First-principles data

Within r2SCAN, a (114)-oriented surface of Ga$_{11}$Hf$_{4}$Zn (space group P4mm) is found to have a surface energy per unit area of 1.22 J/m^2.
Within r2SCAN, $\mathrm{V_{O}}^{0}$ in Cu$_{6}$GaO$_{8}$ (space group Fm-3m) (O-rich regime) is found to have a ΔE$_{f}$ of 1.89 eV.
Ga2Al4O9 (space group C2/m) was studied in HSE06, where its theoretical smallest direct band-gap energy E$_{g}$,dir equals 5.63 eV.
Ba8Ta7O24 (space group P-3m1) was studied in r2SCAN, where its atomic volume equals 14.1 Å³ per atom.
Within r2SCAN, a (111)-oriented surface of HgPd$_{3}$ (space group I4/mmm) is found to have a WF of 4.80 eV.
Within r²SCAN+rVV10, a (110)-oriented surface of Al$_{5}$Sb$_{3}$Te$_{3}$ (space group Pmm2) is found to have a surface energy per unit area of 0.69 J/m^2.
Bi3CuNb12O36 (space group P1) was studied in r2SCAN (remark: the magnetic order is undecided), where its total magnetic moment per atom equals 0.04 μB per atom.
AgInSTe (space group Cc) was studied in HSE06, where its atomic volume equals 29.1 Å³ per atom.
GeRh$_{2}$Zn (space group Fm-3m) was studied in r2SCAN, where its heat of formation equals -0.52 eV/atom.
moganite (O$_{2}$Si) was studied in r2SCAN, where its atomic volume equals 12.6 Å³ per atom. In experiments on O2Si (C2/c), the volume is 12.67 Å³/atom (298 K, diffraction).
Within the study of adsorption in HSE06+D4 (starting from r²SCAN's structures), a (211)-oriented surface of BaCu$_{3}$S$_{3}$ (space group Pm-3n) is found to have an adsorption energy of hydrogen from HSE06 with the D4 dispersion correction of -0.48 eV.
ordered Ga$_{0.8}$Al$_{0.2}$Sb (space group R3m) was studied in G0W0@r²SCAN (with r²SCAN's spin-orbit coupling added), where its theoretical lowest direct G₀W₀ quasiparticle gap including SOC equals 0.70 eV and its theoretical energy of the minimum direct gap above E$_{g}$ in G₀W₀ with SO coupling equals 0.00 eV.
Within PBEsol, Co2AsTe2 (space group P63/mmc) is found to have a theoretical VBM–CBM gap of 0.00 eV.
The (101) surface of Li2MgAl5 (space group I4/mmm) was studied in r2SCAN, where its r²SCAN adsorption energy of F equals -2.211 eV.
Ag3SiSe4 (space group I-42m) was studied in r²SCAN+rVV10, where its incompressibility equals 59 GPa.
Within HSE06, monoclinic Ga$_{2}$O$_{3}$ (remark: or more) is found to have a smallest HSE06-calculated vertical energy difference between the electron band and the next band near the CB edge of 3 eV.
MgRu$_{2}$Ta (space group Fm-3m) (compare: structure) was studied in RPBE against the same structure relaxed again, where its RPBE energy relative to the lower-energy structure reported for its trial equals 16 meV/atom.
Within the study of doping limits (r²SCAN, against HSE06's band edges), B$_{3}$O$_{6}$Sc (space group Ibam) is found to have a p-type Fermi-level pinning energy above the valence-band maximum of 1.23 eV and an E$_{C}$ − E$_{F}$ at the n-type doping limit of 0.96 eV.
Within r2SCAN, a (100)-oriented surface of AuMo$_{7}$O$_{48}$Sc$_{16}$ (space group Fmmm) is found to have a surface energy per unit area of 0.82 J/m^2.
Cu2MgSnTe4 (space group I-42m) was studied in a search for surface states (r²SCAN) (remark: a narrow gap among heavy atoms, without spin-orbit coupling), where its theoretical intrusion of empty surface bands into the bulk gap equals 0.00 eV, its theoretical extent of occupied surface states into the band gap equals 0.00 eV and its theoretical energy range of the band gap covered by surface states equals 0.00 eV.
SiTe$_{4}$Zn$_{2}$ (space group I-4) was studied in r²SCAN+rVV10, where its atomic volume equals 29.1 Å³ per atom.
Within r2SCAN, a (112)-oriented surface of RhSiZr (space group Pnma) is found to have a WF of 4.19 eV.
Within r2SCAN, F$_{7}$LuSn (space group P2$_{1}$/c) is found to have a density of 5.60 g/cm^3, a formation energy with respect to competing phases of -67 meV/atom and an E$_{coh}$ per atom of 5.00 eV/atom.
Within r2SCAN, a (001)-oriented surface of Hf$_{3}$N$_{2}$ (space group Immm) is found to have a WF of 3.30 eV.
MnNaO$_{4}$V (space group Pnma) was studied in r²SCAN+rVV10, where its maximum magnetic moment on an individual atom equals 4.00 Bohr magnetons, its magnetisation μ$_{0M}$ equals 0.00 T and its energy advantage of parallel spin alignment over the best alternative arrangement equals -13 meV per magnetic atom.
Within r2SCAN, Ge$_{4}$Pd$_{2}$Th$_{3}$ (space group C2/m) is found to have an incompressibility of 118 GPa.
GeNiPr (space group Pnma) was studied in r2SCAN, where its incompressibility equals 70 GPa.
Sc3Te4 (space group R-3m) was studied in r²SCAN+rVV10, where its incompressibility equals 36 GPa.
Within r²SCAN+rVV10, PtSbTe (space group P2$_{1}$3) is found to have a surface energy γ of the lowest-energy face in its most stable termination of 0.60 J/m^2 and a work function ϕ of the energetically favoured termination of the easiest-to-form crystal face of 4.68 eV.
Mg4Te3S (space group I-42m) was studied in HSE06 with spin-orbit coupling where it matters, at 300 K, where its hole density-of-states effective mass (HSE06) equals 2.07 m₀.
Within r2SCAN, a (010)-oriented surface of PPd$_{6}$ (space group P2$_{1}$/c) is found to have a surface energy per unit area of 1.42 J/m^2.
ScSbO3 (space group R3m) was studied in r²SCAN+rVV10, where its density equals 4.90 g/cm^3, its formation energy with respect to competing phases equals 72 meV/atom and its E$_{coh}$ per atom equals 5.70 eV/atom.